First-principles data

Calculations on hexagonal MgNbN2 (P6_3/mmc) with DFT-r2SCAN yield a largest atomic magnetic moment of 0.30 μ_B, a magnetization of 0.00 T, an absolute value of the spin polarization at EF of 0.00 % and a lowest energy among non-FM spin configurations, referenced to FM of -4.7 meV per magnetic atom.

With DFT-r2SCAN, we obtain for orthorhombic LaGe (Cmcm) a largest atomic magnetic moment of 0.14 μ_B, a magnetization of 0.00 T, an absolute value of the spin polarization at EF of 0.00 % and a lowest energy among non-FM spin configurations, referenced to FM of -11 meV per magnetic atom.

With DFT-r2SCAN, we obtain for B20 MnSi a largest atomic magnetic moment of 2.19 μ_B, a magnetization of 1.00 T, an absolute value of the spin polarization at EF of 67 % and a lowest energy among non-FM spin configurations, referenced to FM of 59 meV per magnetic atom. Measurements on it find an ordered moment of 0.4 μB (B20, for Mn, approximate, low-temperature helical phase) and a saturation magnetisation of 0.188 T (field-induced saturation, low temperature).

With r²SCAN+U, we obtain for cubic LiNi3O4 (Pm-3m) (remark: the magnetic order is undecided) a largest atomic magnetic moment of 1.59 μ_B, a magnetization of 0.28 T, an absolute value of the spin polarization at EF of 33 % and a lowest energy among non-FM spin configurations, referenced to FM of -1 meV per magnetic atom.

With DFT-r2SCAN, we obtain for trigonal CoMn2N3 (P-3m1) (remark: the magnetic order is undecided) a largest atomic magnetic moment of 3.19 μ_B, a magnetization of 0.00 T and an absolute value of the spin polarization at EF of 0.00 %.

Calculations on orthorhombic Cu(BF4)F (P2_12_12_1) with r²SCAN+U+rVV10 yield a largest atomic magnetic moment of 0.80 μ_B, a magnetization of 0.00 T and a lowest energy among non-FM spin configurations, referenced to FM of -17.5 meV per magnetic atom.

Calculations on NiCr2O7 (P21/c) with r²SCAN+U (remark: the magnetic order is undecided) yield a largest atomic magnetic moment of 1.68 μ_B, a magnetization of 0.16 T and a lowest energy among non-FM spin configurations, referenced to FM of 0.0 meV per magnetic atom.

With r²SCAN+U, we obtain for monoclinic GaMo2O6 (Pc) a largest atomic magnetic moment of 1.07 μ_B and a magnetization of 0.00 T.

With DFT-r2SCAN, we obtain for tetragonal Sr3FeWMoO9 (P4mm) a largest atomic magnetic moment of 3.66 μ_B, a magnetization of 0.00 T, an absolute value of the spin polarization at EF of 0.00 % and a lowest energy among non-FM spin configurations, referenced to FM of -145 meV per magnetic atom.

With DFT-r2SCAN, we obtain for hexagonal Co6GaP2 (P-62m) a largest atomic magnetic moment of 1.48 μ_B, a magnetization of 0.69 T, an absolute value of the spin polarization at EF of 40 % and a lowest energy among non-FM spin configurations, referenced to FM of 21 meV per magnetic atom.

Calculations on monoclinic Mn2FeC (P2_1/c) with DFT-r2SCAN yield a largest atomic magnetic moment of 2.83 μ_B, a magnetization of 0.57 T, an absolute value of the spin polarization at EF of 3 % and a lowest energy among non-FM spin configurations, referenced to FM of -66 meV per magnetic atom.

With r²SCAN+U, we obtain for double perovskite Ba2MnWO6 a largest atomic magnetic moment of 4.24 μ_B, a magnetization of 0.00 T and a lowest energy among non-FM spin configurations, referenced to FM of -8 meV per magnetic atom. As measured, Ba2MnWO6 (Fm-3m) has an ordered moment of 4.5 μB (for Mn, give or take 0.1, at 2 K, by neutron diffraction, on a powder).

Calculations on Na2PbNiO4 (C2/c) with r²SCAN+U yield a largest atomic magnetic moment of 1.70 μ_B, a magnetization of 0.00 T and a lowest energy among non-FM spin configurations, referenced to FM of -1 meV per magnetic atom.

With r²SCAN+U, we obtain for Nb2VO4 (Pnnm) a largest atomic magnetic moment of 2.16 μ_B and a lowest energy among non-FM spin configurations, referenced to FM of -158 meV per magnetic atom.

With DFT-r2SCAN, we obtain for TlGdTi2O6 (Cmc21) a largest atomic magnetic moment of 6.87 μ_B, a magnetization of 0.00 T and a lowest energy among non-FM spin configurations, referenced to FM of -1 meV per magnetic atom.

With DFT-r2SCAN, we obtain for trigonal Fe5TiO9 (P3c1) a largest atomic magnetic moment of 3.72 μ_B, a magnetization of 0.00 T, an absolute value of the spin polarization at EF of 0.00 % and a lowest energy among non-FM spin configurations, referenced to FM of -217 meV per magnetic atom.